Calculated properties

[HSE06 hybrid DFT] ordered SnSe0.75S0.25 (space group R-3m): calculated bandgap energy = 0.4 eV [experiment: SnSe0.75S0.25 (alloy, Pnma): band gap = 0.94 eV (300 K)]
[HSE06 hybrid DFT] As2SeTe2 (space group R-3m): calculated bandgap energy = 0.8 eV [experiment: As2SeTe2 (amorphous): optical gap = 0.83 eV (298 K, photon energy where absorption coefficient is about 8 cm-1, optical transmission)]
[HSE06 hybrid DFT] Li2GdSiN3 (space group C2/m): calculated bandgap energy = 3.3 eV
[HSE06 hybrid DFT] Mg11Ga18S36 (space group P1): calculated bandgap energy = 3.6 eV
[HSE06 hybrid DFT] O6Pb2TiZr (space group I4mm): calculated bandgap energy = 3.4 eV
[HSE06 hybrid DFT] Ca3Co8GaGe7KSr (space group P4/nmm): calculated bandgap energy = 0.0 eV
[HSEsol] Ca3O6W (space group P2_1/c): calculated bandgap energy = 4.8 eV [experiment: band gap = 3.6 eV (powder, diffuse reflectance)]
[HSE06 hybrid DFT] LiCuO2 (space group P21/c): calculated bandgap energy = 2.5 eV